Task: estimate the vdW-DF-cx result for C15 ZrNi$_{2}$.
Answer: V/N 13 Å^3/atom
Experiment gives it a volume of 13.78 Å³/atom (diffraction).

Task: estimate the DFT (PBEsol) result for Nb6ReAl (Pm-3) (remark: without LO-TO splitting).
Answer: ω$_{max}$(Γ) 307 cm-1

Task: estimate the rVV10 result for SnTiS2Se2 (P3m1) (at 2 GPa).
Answer: softest optical mode frequency at q = 0 (negative if unstable) 19.38 cm-1

Task: estimate the WC result for C3 Nb2 Ta4 (P3m1).
Answer: electronic DOS in a window of about ±0.2 eV centered on the Fermi energy 0.259 states/eV per atom